DFT results

* orthorhombic FeGe2Zr (Cmce, #64): r²SCAN average volume per atom 15.9 Å^3/atom
* hexagonal BiNi2Te (P-6m2, #187): GGA-PBEsol average volume per atom 18.2 Å^3/atom
* tetragonal Pb2Pd7Ti (I4/mmm, #139): r²SCAN average volume per atom 17.2 Å^3/atom
* hexagonal BaO12SeSi3Sm4 (P63, #173): r²SCAN average volume per atom 14.0 Å^3/atom
* orthorhombic NiSn2 (Pnnm, #58): r²SCAN average volume per atom 20.9 Å^3/atom
* monoclinic CdNaO2Rb (C2/c, #15): r2SCAN+rVV10 average volume per atom 17.6 Å^3/atom
* rhombohedral O5Sc2Zn2 (R3m, #160): r²SCAN average volume per atom 12.2 Å^3/atom
* tetragonal LiRh3Zn4 (I4/mmm, #139): r²SCAN average volume per atom 13.2 Å^3/atom
* Pd2Al5 (P63/mmc): r²SCAN average volume per atom 15.9 Å^3/atom
* B3 aluminum arsenide: r²SCAN average volume per atom 22.9 Å^3/atom; vs expt.: volume 22.67 Å³/atom (diffraction)
* orthorhombic calcium stannate: HSE average volume per atom 12.3 Å^3/atom; vs expt.: volume 12.42 Å³/atom (diffraction)
* Sc3Te (Cmcm): r2SCAN+rVV10 average volume per atom 23.5 Å^3/atom
* hexagonal I7SeTa3 (P63mc, #186): HSE06+D3 average volume per atom 28.9 Å^3/atom
* tetragonal CrV8 (I4/mmm, #139): r²SCAN average volume per atom 13.2 Å^3/atom
* rhombohedral Co7Dy3Mn2 (R-3m, #166): r²SCAN average volume per atom 15.0 Å^3/atom
* tetragonal scheelite bismuth vanadate: HSE average volume per atom 12.7 Å^3/atom; vs expt.: BiVO4 (Pbcn): volume 13.51 Å³/atom (diffraction)